Computed values

When the (20-1) surface of Na2AuBi2 (space group C2/m) is calculated with DFT-r2SCAN, the workfunction is 3.4 eV.

When the (0001) surface plane of Sc<sub>3</sub>Sn (space group P6<sub>3</sub>/mmc) is calculated with DFT-r2SCAN, the workfunction is 3.7 eV.

When Ba<sub>2</sub>Hg (space group I4/mmm) is calculated with optB86b-vdW, the V/N is 43 Å³/atom. Experiment gives Ba2Hg (I4/mmm) a volume of 44.66 Å³/atom (diffraction).

When Ga<sub>3</sub>Sr<sub>2</sub> (space group Cmcm) is calculated with DFT-r2SCAN, the theoretical density is 4.58 g cm⁻³, the formation energy with respect to competing phases is 9 meV atom⁻¹, the cohesive energy of the solid is 2.97 eV/atom and the density of states at the Fermi level is 0.51 per eV per atom.

When HInLi<sub>2</sub>O<sub>8</sub>P<sub>2</sub> (space group P2<sub>1</sub>) is calculated with DFT-r2SCAN, the theoretical density is 3.53 g cm⁻³, the formation energy with respect to competing phases is -8 meV atom⁻¹ and the cohesive energy of the solid is 4.95 eV/atom.

When OTi<sub>6</sub> (space group P-31c) is calculated with DFT-r2SCAN, the modulus of rigidity is 30 GPa and the E is 84 GPa.

We ran DFT-r2SCAN on Ga<sub>9</sub>Y<sub>3</sub>Zn<sub>2</sub> (space group Immm) and found that its formation energy is -0.5 eV/atom.

When Cs<sub>3</sub>LiPb<sub>4</sub> (space group Cmcm) is calculated with DFT-r2SCAN, the V/N is 43 Å³/atom.

We ran DFT-r2SCAN on Lu<sub>3</sub>Ni<sub>6</sub>Si<sub>2</sub> (space group Im-3m) and found that its formation energy is -0.7 eV/atom.

When Al2GeTe (space group I-42d) (gap: HSE06, wavelength: 589, thickness: 500) is calculated with r2SCAN with independent particles and HSE06's gap, where absorption reaches 1 per μm (remark: 0.71 eV above the gap), the optical absorption edge taken at α = 1 μm⁻¹ is 2.34 eV.

When NaO<sub>7</sub>V<sub>3</sub> (space group C2) is calculated with DFT-r2SCAN (remark: the magnetic order is undecided), the maximum atomic magnetic moment μ<sub>max</sub> is 1.35 Bohr magnetons, the magnetic polarization J is 0.17 T and the ferromagnetic stabilization energy relative to the lowest competing magnetic order is 3 meV per magnetic atom.

When the (100) surface plane of NaCl-type CaTe is calculated with r2SCAN+rVV10, the ionization energy is 4.9 eV.

We ran the RPA on formation and cohesion (on r2SCAN's orbitals) on N<sub>4</sub>Y<sub>3</sub>Zr<sub>2</sub> (space group C2/m) (remark: from hcp Zr) and found that its ΔE<sub>f</sub>^RPA is -1.66 eV/atom.

We ran r2SCAN+DMFT at 600 K with a fixed double counting, paramagnetic on bcc Fe (space group Im-3m) (double counting: fixed, bands: r2scan, kelvin: 600) and found that its paramagnetic DMFT band gap is 0.0 eV. Measurements on Fe (Im-3m) find a band gap of 0 eV (a metal, no gap).

We ran r2SCAN+DMFT on the frontier bands at 600 K, paramagnetic on CaPrNi2O6 (space group Pmn21) (bands: r2scan, kelvin: 600) (remark: 4f levels left out) and found that its E<sub>g</sub> from paramagnetic frontier-band DMFT is 0.0 eV and its mass enhancement from frontier-band DMFT is 1.2.

We ran the RPA on formation and cohesion (on r2SCAN's orbitals) on Heusler AlCo<sub>2</sub>Nb (remark: from ferromagnetic hcp Co) and found that its ΔE<sub>f</sub>^RPA is -0.356 eV/atom.

We ran DFT-HSE06 on BaI2·2H2O (space group C2/c) and found that its theoretical bandgap energy is 4.8 eV.

When F<sub>3</sub>TlZn (space group Pm-3m) is calculated with DFT-r2SCAN, the formation energy is -2.3 eV/atom.

When CuLi<sub>3</sub>N<sub>2</sub>Sr (space group I4<sub>1</sub>md) is calculated with DFT-r2SCAN, the magnetization M is 0.0 Bohr magnetons per atom.

When CdIr<sub>2</sub>La<sub>2</sub> (space group C2/c) is calculated with DFT-r2SCAN, the V/N is 24 Å³/atom.

We ran DFT-r2SCAN on Li<sub>4</sub>S<sub>4</sub>Ti (space group I-42m) and found that its theoretical density is 1.83 g cm⁻³, its formation energy with respect to competing phases is 35 meV atom⁻¹ and its cohesive energy of the solid is 4.04 eV/atom.

When Co<sub>2</sub>O<sub>6</sub>Sr<sub>3</sub> (space group C2/m) is calculated with DFT-HSE06, the HSE06 Young's modulus is 140 GPa, the shear modulus calculated with the HSE06 hybrid functional is 54 GPa, the bulk modulus calculated with the HSE06 hybrid functional is 112 GPa and the E/ρ is 26.4 GPa cm³/g.

When the (210) surface plane of elpasolite BiF<sub>6</sub>NaRb<sub>2</sub> is calculated with DFT-r2SCAN, the surface energy per unit area is 0.3 J m-2.

When TlI (space group Fm-3m) is calculated with DFT-r2SCAN, the theoretical density is 6.28 g cm⁻³, the formation energy with respect to competing phases is -161 meV atom⁻¹ and the cohesive energy of the solid is 2.43 eV/atom. In the lab, TlI (Cmcm) shows a density of 7.1 g/cm³ (298 K) and a cohesive energy of 425 kJ/mol (heats of formation).

We ran DFT-r2SCAN on CeZnSn (space group P63/mmc) and found that its bulk modulus B is 62 GPa.

We ran derived from diffusion Monte Carlo on cohesion (with LDA's fixed nodes) and from the RPA on formation and cohesion (on r2SCAN's orbitals) on C<sub>3</sub>Ca<sub>2</sub>O<sub>9</sub>Sr (space group P31c) and found that its RPA underestimate of E<sub>coh</sub> is 0.30 eV/atom.

We ran r2SCAN+rVV10 on the (100) surface plane of Br<sub>2</sub>FOP (space group Pnma) and found that its surface energy per unit area is 0.1 J m-2.

When the (211) surface plane of MoTaV (space group Imma) is calculated with DFT-r2SCAN, the surface energy per unit area is 3.2 J m-2.

We ran r2SCAN+rVV10 on the (230) surface of Cd4TeS3 (space group Pmn21) (remark: perhaps lowered by a distortion) and found that its surface energy per unit area is 0.5 J m-2.

When OsAl2 (space group I4/mmm) is calculated with HSEsol, the formation energy is -0.7 eV/atom.

When Co<sub>2</sub>LiNi<sub>8</sub> (space group C2/m) is calculated with DFT-r2SCAN, the modulus of rigidity is 93 GPa and the E is 238 GPa.

When Al<sub>2</sub>MgO<sub>4</sub> spinel is calculated with DFT-r2SCAN, the theoretical density is 3.58 g cm⁻³, the formation energy with respect to competing phases is -41 meV atom⁻¹ and the cohesive energy of the solid is 6.15 eV/atom. Experiment gives it a density of 3.582 g/cm³ (spinel) and a cohesive energy of 6.101 eV per atom.